Simulation summary

Within r2SCAN, ordered PdTe$_{0.5}$Se$_{0.5}$S (space group P1) (+0.5% isotropic strain within the (001) plane) is found to have a lattice constant a of 8.230 Å, a lattice constant b of 8.233 Å, a lattice constant c of 9.990 Å, a density of 5.803 g/cm³, a mean distance to the nearest neighbour of 2.338 Å and a shortest distance from Te to its first shell of neighbours of 2.432 Å.
Measurements on unstrained AgGaO2 (β, cristobalite structure, Pna21) find a band gap of 2.18 eV. Within r2SCAN, alpha-AgGaO2 (space group R-3m) (-0.8% uniaxial strain along [0001]) is found to have a calculated smallest direct gap of 2.396 eV.
Within vdW-DF, ordered In$_{0.5}$Al$_{0.5}$BN$_2$ (space group P3m1) is found to have a mean electron effective mass of 0.40 electron masses.
intermetallic RuNi$_2$Al$_3$ (space group P4/mmm) was studied in PBEsol, where its lowest optical phonon at the zone centre (negative if imaginary) equals 133.2 cm⁻¹.
Within HSE06, intermetallic Y$_{10}$CdAg (space group Cmmm) is found to have a density of states within about 0.4 eV of the Fermi level of 1.230 states/eV per atom.
ordered As$_2$Te$_{1.5}$S$_{1.5}$ (space group Cm) was studied in PET-OMAD-S+D3(BJ) (machine-learned potential), where its volume equals 22.3 Å³ per atom.
Within PBEsol, ordered ZnS$_{0.5}$Se$_{0.5}$ (space group Cm) (uniaxial strain ε = -0.5% along [100]) is found to have a volume of 20.8 Å³ per atom.
Within SevenNet-l3i5 (machine-learned potential), ordered MgZr$_{0.5}$Ti$_{0.5}$Pd$_2$Bi$_2$ (space group I$\bar{4}$) is found to have a formation energy of -0.50 eV per atom.
Within HSE12, Pt2V2Se5Te3 (space group P3m1) is found to have a calculated band gap of 0.00 eV.
Within PBEsol, V$_{10}$Si$_6$C (space group P$\bar{3}$1m) is found to have a calculated band gap of 0.00 eV.
Within rev-vdW-DF2, W$_2$MoSe$_3$STe$_2$ (space group P1) (P1 chemical order, 46% hetero-pairs) is found to have a formation energy of -0.47 eV per atom.
Experiment gives unstrained CrSi2 (P6422) a volume of 12.02 Å³/atom (diffraction). hexagonal chromium disilicide (-0.75% isotropic strain within the (0001) plane) was studied in PBEsol, where its volume equals 11.5 Å³ per atom.